DFT results

When Bi₂PtPdSr₂ [Pc] is calculated with PBEsol, the formation energy is -0.7 eV per atom.
We ran optB88-vdW on Pt₅W [P6̄2m] and found that its volume is 16 Å³ per atom.
When L12 AuAg3 [Pm-3m] is calculated with rVV10, the lowest optical phonon at the zone centre (negative if imaginary) is 91.24 cm⁻¹.
When Ba2PbF6 [Immm] is calculated with LDA, the mean electron effective mass is 0.94 electron masses.
When arsenopyrite (iron arsenic sulfide) (P = 4.5 GPa) is calculated with PET-OMAD-S (machine-learned potential), the shear modulus (Hill average) is 117.7 GPa, the Young's modulus (Hill average) is 286.7 GPa, the Poisson's ratio (Hill average) is 0.218, the longitudinal speed of sound in a polycrystal is 6.995 km/s, the transverse speed of sound in a polycrystal is 4.201 km/s and the elastic Debye temperature is 580.8 K.
When Rb₃AsSe₄ [I4̄3m] is calculated with LDA, the formation energy is -0.8 eV per atom.
When Zn₂PdHf [F4̄3m] is calculated with HSE06, the bulk modulus is 131 GPa.
When WC-type niobium nitride [P6̄m2] is calculated with LDA, the volume is 10 Å³ per atom. When it is measured, the volume is 10.44 Å³/atom (diffraction).